compound  symmetry  case  measured  theory  remark  result
LuAgS2  I41/amd  -  -  DFT (PBEsol)  -  a-axis length 5.294 Å; unit cell dimension c 11.51 Å; volumetric mass density 7.148 g/cm3; average distance from each atom to its closest neighbor 2.655 Å; shortest Lu nearest-neighbour distance 2.654 Å; first-shell Lu bond distance (max.) 2.656 Å
SnGe2O6  C2  -  -  DFT (r2SCAN)  -  a-axis length 9.132 Å; b lattice parameter 4.943 Å; unit cell dimension c 5.858 Å; volumetric mass density 4.520 g/cm3; average distance from each atom to its closest neighbor 1.768 Å; conventional-cell β 90.11 deg
H2ZnSO5  P-1  -1.2% biaxial strain in the (100) plane  unstrained H2ZnSO5 (C2/c): density = 3.28 g/cm³ (288 K)  DFT (r2SCAN)  -  a-axis length 5.135 Å; b lattice parameter 5.071 Å; unit cell dimension c 7.398 Å; volumetric mass density 3.459 g/cm3; average distance from each atom to its closest neighbor 1.374 Å; shortest Zn nearest-neighbour distance 2.034 Å
ordered In0.2Ga0.8N  R3m  -  -  DFT (PBE)  -  a-axis length 3.284 Å; unit cell dimension c 40.47 Å; volumetric mass density 6.111 g/cm3; average distance from each atom to its closest neighbor 1.978 Å
ordered Ge1.5Si1.5N4  Cc  -  -  DFT (PBE)  -  a-axis length 8.079 Å; b lattice parameter 13.93 Å; unit cell dimension c 5.825 Å; volumetric mass density 4.196 g/cm3; average distance from each atom to its closest neighbor 1.766 Å; conventional-cell β 90.63 deg
Al2In4P3Sb3  Cm  +1.2% uniaxial strain along [100]  -  DFT (r2SCAN)  -  a-axis length 16.04 Å; b lattice parameter 4.271 Å; unit cell dimension c 10.29 Å; volumetric mass density 4.759 g/cm3; average distance from each atom to its closest neighbor 2.575 Å; shortest P nearest-neighbour distance 2.478 Å
ordered Ta0.25Nb0.75O2  Cmmm  +1% biaxial strain in the (001) plane  -  DFT (PBEsol)  -  a-axis length 7.021 Å; b lattice parameter 7.031 Å; unit cell dimension c 5.728 Å; volumetric mass density 6.902 g/cm3; average distance from each atom to its closest neighbor 2.024 Å; shortest O nearest-neighbour distance 2.014 Å
VBiPb2O6  P4/mmm  -  -  DFT (PBEsol)  not the ground state  a-axis length 4.157 Å; unit cell dimension c 8.117 Å; volumetric mass density 9.120 g/cm3; average distance from each atom to its closest neighbor 2.116 Å
Pt2SrBaAs2  P-3m1  -  -  DFT (PBEsol)  -  a-axis length 4.270 Å; unit cell dimension c 9.246 Å; volumetric mass density 8.700 g/cm3; average distance from each atom to its closest neighbor 2.765 Å; shortest Pt nearest-neighbour distance 2.466 Å; first-shell Pt bond distance (max.) 2.466 Å
MoWGe2Si2  Cm  +2.4% biaxial strain in the (010) plane  -  DFT (r2SCAN)  -  a-axis length 8.850 Å; b lattice parameter 3.228 Å; unit cell dimension c 6.687 Å; volumetric mass density 9.034 g/cm3; average distance from each atom to its closest neighbor 2.650 Å; shortest Si nearest-neighbour distance 2.647 Å
TiF  P4_2/mmc  at 10 GPa  -  DFT (LDA)  -  a-axis length 3.354 Å; unit cell dimension c 4.288 Å; volumetric mass density 4.603 g/cm3; average distance from each atom to its closest neighbor 1.990 Å; mean F-site bond distance (CN = 4) 1.990 Å
GaB4N5  R3m  -  -  DFT (r2SCAN)  -  a-axis length 2.684 Å; unit cell dimension c 33.28 Å; volumetric mass density 4.390 g/cm3; average distance from each atom to its closest neighbor 1.569 Å
Sc3Y2N5  Immm  -  -  DFT (PBEsol)  -  a-axis length 3.274 Å; b lattice parameter 4.650 Å; unit cell dimension c 16.40 Å; volumetric mass density 5.091 g/cm3; average distance from each atom to its closest neighbor 2.280 Å
RuHfSr3O7  I4mm  +0.8% biaxial strain in the (001) plane  -  DFT (PBE)  -  a-axis length 4.084 Å; unit cell dimension c 20.70 Å; volumetric mass density 6.295 g/cm3; average distance from each atom to its closest neighbor 2.163 Å; shortest Sr nearest-neighbour distance 2.418 Å; first-shell Sr bond distance (max.) 2.939 Å
TiVO4  Pmmm  -  -  DFT (PBE)  -  a-axis length 2.910 Å; b lattice parameter 6.534 Å; unit cell dimension c 6.543 Å; volumetric mass density 4.346 g/cm3; average distance from each atom to its closest neighbor 1.940 Å; shortest Ti nearest-neighbour distance 1.937 Å
Ga2InScO6  R3  -2% uniaxial strain along [1-100]  -  DFT (PBEsol)  -  a-axis length 5.154 Å; unit cell dimension c 13.86 Å; volumetric mass density 6.087 g/cm3; average distance from each atom to its closest neighbor 1.962 Å; shortest In nearest-neighbour distance 2.100 Å; first-shell In bond distance (max.) 2.259 Å
Ni2MnIn  Fm-3m  -  a = 6.069 Å (cubic L2_1 austenite, powder, 300 K, XRD)  DFT (PBEsol)  -  a-axis length 5.959 Å; volumetric mass density 9.013 g/cm3; average distance from each atom to its closest neighbor 2.580 Å
BiSbTe3  -  freestanding sheet  -  DFT (PBEsol)  -  a-axis length 4.288 Å; b lattice parameter 7.449 Å; average distance from each atom to its closest neighbor 3.024 Å; separation of the outermost nuclei along the surface normal 7.467 Å; shortest Bi nearest-neighbour distance 3.042 Å; first-shell Bi bond distance (max.) 3.207 Å
ordered Ga0.8Al0.2P  Imm2  -0.5% biaxial strain in the (010) plane  -  DFT (PBE)  -  a-axis length 3.875 Å; b lattice parameter 19.52 Å; unit cell dimension c 5.476 Å; volumetric mass density 3.696 g/cm3; average distance from each atom to its closest neighbor 2.375 Å; shortest Al nearest-neighbour distance 2.371 Å
Cr2Ti7Li2O19  C2/m  -  -  PBE+U  -  a-axis length 12.25 Å; b lattice parameter 3.783 Å; unit cell dimension c 15.76 Å; conventional-cell β 105.1 deg
ordered Ta0.5Nb0.5P  Imm2  Imm2 order with 33% unlike pairs  -  DFT (PBE)  -  a-axis length 3.339 Å; b lattice parameter 3.343 Å; unit cell dimension c 34.26 Å; volumetric mass density 8.751 g/cm3; average distance from each atom to its closest neighbor 2.537 Å
CaF2  Fm-3m  -  a = 5.463 Å (cubic, 300 K), density = 3.2 g/cm³ (fluorite, colorless)  DFT (PBEsol)  -  a-axis length 5.418 Å; volumetric mass density 3.260 g/cm3; average distance from each atom to its closest neighbor 2.346 Å
ZnHgBa2O4  P2  +1.5% biaxial strain in the (100) plane  -  DFT (PBE)  -  a-axis length 7.124 Å; b lattice parameter 6.128 Å; unit cell dimension c 10.63 Å; volumetric mass density 6.490 g/cm3; average distance from each atom to its closest neighbor 2.164 Å; shortest Ba nearest-neighbour distance 2.616 Å
ZrAgZnC2  I-4m2  -0.8% biaxial strain in the (001) plane  -  DFT (PBE)  -  a-axis length 4.025 Å; unit cell dimension c 11.70 Å; volumetric mass density 5.056 g/cm3; average distance from each atom to its closest neighbor 2.126 Å; shortest C nearest-neighbour distance 2.091 Å; first-shell C bond distance (max.) 2.178 Å
RuWNb2O8  Cmm2  +1% biaxial strain in the (001) plane  -  DFT (PBE)  -  a-axis length 6.972 Å; b lattice parameter 7.026 Å; unit cell dimension c 5.708 Å; volumetric mass density 7.112 g/cm3; average distance from each atom to its closest neighbor 2.010 Å; shortest Ru nearest-neighbour distance 2.010 Å
Ga3Mn2Ca  Cmcm  -  -  DFT (PBE)  -  a-axis length 10.03 Å; b lattice parameter 8.125 Å; unit cell dimension c 5.364 Å
Hf2BaO5  C2/m  -  -  DFT (PBEsol)  -  a-axis length 18.14 Å; b lattice parameter 4.079 Å; unit cell dimension c 9.743 Å; volumetric mass density 8.130 g/cm3; average distance from each atom to its closest neighbor 2.081 Å; conventional-cell β 102.5 deg
α-Ga4GeO8  -  -  a = 12.169, b = 3.005, c = 9.414 Å (diffraction, on the paper's own axes)  DFT (PBEsol)  -  a-axis length 12.24 Å; b lattice parameter 3.016 Å; unit cell dimension c 9.413 Å; volumetric mass density 5.595 g/cm3; average distance from each atom to its closest neighbor 1.856 Å; conventional-cell β 125.0 deg
YHfRu2  P4/mmm  -2.4% biaxial strain in the (001) plane  -  DFT (PBE)  -  a-axis length 3.224 Å; unit cell dimension c 6.844 Å; volumetric mass density 10.96 g/cm3; average distance from each atom to its closest neighbor 2.811 Å; shortest Y nearest-neighbour distance 2.936 Å; first-shell Y bond distance (max.) 3.422 Å
cubic BaZrO3  Pm-3m  +2.4% uniaxial strain along [111]  unstrained BaZrO3 (cubic perovskite, Pm-3m): a = 4.18 Å (single crystal XRD), density = 6.23 g/cm³ (theoretical density)  DFT (PBEsol)  -  a-axis length 4.207 Å; volumetric mass density 6.173 g/cm3; average distance from each atom to its closest neighbor 2.271 Å; shortest Zr nearest-neighbour distance 2.103 Å; first-shell Zr bond distance (max.) 2.103 Å; mean transverse strain ε_trans -0.641 %
AgAuS  Fddd  -1.2% biaxial strain in the (001) plane  unstrained AgAuS (petrovskaite): density = 9.44 g/cm³ (X-ray density)  DFT (PBEsol)  -  a-axis length 9.440 Å; b lattice parameter 9.865 Å; unit cell dimension c 10.36 Å; volumetric mass density 9.274 g/cm3; average distance from each atom to its closest neighbor 2.417 Å; shortest S nearest-neighbour distance 2.309 Å
PbInTe  R-3m  at 6 GPa  -  rev-vdW-DF2  -  a-axis length 4.162 Å; unit cell dimension c 38.56 Å; volumetric mass density 7.746 g/cm3; average distance from each atom to its closest neighbor 2.818 Å; shortest Te nearest-neighbour distance 2.813 Å; first-shell Te bond distance (max.) 2.813 Å